Computed values

| compound | space group | functional | formation enthalpy [eV per atom] | expt. |
|---|---|---|---|---|
| orthorhombic BeGe2Y3 | No. 62 | r2SCAN+rVV10 | -0.81 | - |
| tetragonal Au5Pt4 | No. 139 | vdW-DF-cx | 0.04 | - |
| monoclinic Li2S3Sn | No. 15 | r2SCAN+rVV10 | -1.07 | - |
| cubic Mg2Si | No. 225 | r2SCANh | -0.21 | formation enthalpy -67 kJ/mol, or -0.23 eV/atom |
| BaCaTi2O6 | I4mm | r2SCAN+rVV10 | -3.45 | - |
| tetragonal HfSiTe | No. 129 | vdW-DF-cx | -0.76 | - |
| orthorhombic CuInS5Zn3 | No. 20 | r2SCANh | -0.89 | - |
| monoclinic I6Na2RbY | No. 5 | r2SCAN+rVV10 | -1.55 | - |
| tetragonal Cd6Nd | No. 139 | r2SCAN | -0.20 | - |
| monoclinic Ga2O7Ti2 | No. 14 | r2SCANh | -2.70 | - |
| trigonal AgScSe2 | No. 164 | r2SCANh | -1.34 | - |
| rhombohedral LaMg2Ni9 | No. 166 | r2SCAN | -0.19 | - |
| cubic Hg3MgS4 | No. 215 | r2SCAN | -0.56 | - |
| monoclinic Pt3Si4 | No. 12 | r2SCAN | -0.54 | - |
| monoclinic O3RbTa | - | r2SCAN | -2.86 | - |
| rhombohedral Ag3As2Rb3 | No. 166 | r2SCAN+rVV10 | -0.42 | - |